Formula & Symmetry & System & lab value & Method & Remark & Computed smallest direct gap [eV] \\
\hline
BiInBr$_{6}$ & - & freestanding sheet & - & DFT-HSE06 & - & 4.069 \\
tetragonal Ga$_{2}$AlSb$_{3}$ & I-4m2, #119 & +0.75% [110]/[001] shear strain & - & DFT-PBE & doubtful: the gap is so narrow that the bands may be crossed or inverted & 0.117 \\
wurtzite InN & P63mc & +0.75% shear strain between [11-20] and [0001] & unstrained InN (P63mc): band gap 0.7 eV (300 K, direct) & HSEsol & - & 0.662 \\
trigonal Cd$_{2}$ZnF$_{6}$ & P-3m1, #164 & - & - & PBE0@PBE & - & 6.525 \\
monoclinic ordered Cd$_{0.8}$Hg$_{0.2}$S$_{0.4}$Te$_{0.6}$ & Cm, #8 & +2% biaxial strain in (100), no Poisson relaxation & - & HSE06@PBE & - & 0.692 \\
tausonite (SrTiO$_{3}$) & - & (001) biaxial strain, ε = +0.8% & unstrained SrTiO3 (cubic perovskite, Pm-3m): smallest direct gap 3.75 eV (Γ-Γ) & GW (G0W0 from PBE) & - & 3.678 \\
hexagonal Ca$_{5}$ZnO$_{6}$ & P-6m2, #187 & (0001) biaxial strain, ε = +1.5% & - & PBE+D3 & - & 2.503 \\
monoclinic KAgGeS$_{3}$ & P2$_{1}$, #4 & - & - & DFT-r2SCAN & - & 2.407 \\
monoclinic ordered Ge$_{0.25}$Si$_{0.75}$O$_{2}$ & C2, #5 & (100) biaxial strain, ε = -1% & - & DFT (LDA) & - & 4.837 \\
tetragonal Ca$_{3}$F$_{2}$Br$_{4}$ & I4/mmm, #139 & - & - & HSE06@PBE & - & 5.311 \\
h-BN & - & - & BN (hexagonal (layered), P63/mmc): smallest direct gap 6.42 eV (film, 300 K, photocurrent excitation spectroscopy) & DFT (LDA) & - & 3.389 \\
monoclinic ordered Ta$_{1.5}$Nb$_{0.5}$O$_{5}$ & Pm, #6 & - & - & PBE0@PBE & - & 5.457 \\
HfZrSe4 & - & sheet & - & DFT-HSE06 & doubtful: the step to a band edge, which was taken from another method's bands, may not hold here & 1.083 \\
InRbCs$_2$F$_6$ & Fm-3m & -3% uniaxial strain along [111] & - & r2SCANh & - & 7.655 \\
hexagonal ordered W$_{0.5}$Mo$_{0.5}$SeTe & P-6m2, #187 & uniaxial strain ε = +2.25% along [1-100] & - & revPBE & - & 0.574 \\
rock-salt MgO & - & - & band gap 7.8 eV & GW (G0W0 from LDA) & - & 7.652 \\
hexagonal RbPb$_{2}$PBr$_{2}$ & P-6m2, #187 & - & - & GW (G0W0 from PBE) & - & 0.648 \\
TiZrSe4 & - & sheet & - & DFT-HSE06 & doubtful: the step to a band edge, which was taken from another method's bands, may not hold here & 0.370 \\
tetragonal ordered Li$_{2}$HfSi$_{0.5}$Ge$_{0.5}$O$_{5}$ & P-4m2, #115 & - & - & DFT-PBEsol & - & 4.751 \\
monoclinic ZnSnO$_{2}$ & Pm, #6 & - & - & DFT-PBE & - & 1.050 \\
rhombohedral ordered InGa$_{0.5}$Al$_{0.5}$O$_{3}$ & R3, #146 & uniaxial strain ε = -0.75% along [1-100] & - & HSE06@PBE & - & 3.802 \\
monoclinic MgScSe$_{2}$I & P2/m, #10 & lattice parameters set to MgAlSe$_{2}$I values & - & GW (G0W0 from PBE) & - & 2.305 \\
trigonal ordered K$_{0.5}$Li$_{0.5}$Te$_{0.25}$Se$_{0.75}$ & P3m1, #156 & under 0.5 GPa pressure & - & HSE06@PBE & - & 1.277 \\
orthorhombic LiTaO$_{3}$ & Cmcm, #63 & (100) biaxial strain, ε = -2% & unstrained LiTaO3 (R3c): smallest direct gap 4.9 eV (298 K) & DFT-PBE & - & 3.873 \\
gamma-Li$_{2}$BeSiO$_{4}$ & - & (001) biaxial strain, ε = -1% & - & DFT-PBEsol & - & 5.736 \\
MoTe2 & - & sheet & - & DFT-r2SCAN & - & 1.123 \\
Tl4SnS4 & P-43m & - & Tl4SnS4 (P21/c): band gap 1.31 eV & GW (G0W0 from PBE) & - & 1.855 \\
rhombohedral Pb$_{5}$Sn$_{2}$S$_{5}$Se$_{2}$ & R3m, #160 & +3% biaxial strain in (10-10), no Poisson relaxation & - & DFT (LDA) & - & 0.192 \\
Zr2As3PS12 & Pm & - & - & DFT-r2SCAN & - & 1.606 \\
rhombohedral YFeO$_{3}$ & R3c, #161 & - & YFeO3 (Pnma): band gap 2.6 eV (n-type electrode) & DFT-PBE & doubtful & 1.124 \\
monoclinic ordered Mg$_{0.5}$Zn$_{0.5}$SiN$_{2}$ & Pc, #7 & +5.4% [010]/[001] shear strain & - & PBE+D4 & - & 3.760 \\
monoclinic ZnSn$_{2}$GeO$_{4}$ & Cm, #8 & - & - & r2SCAN+rVV10 & - & 1.384 \\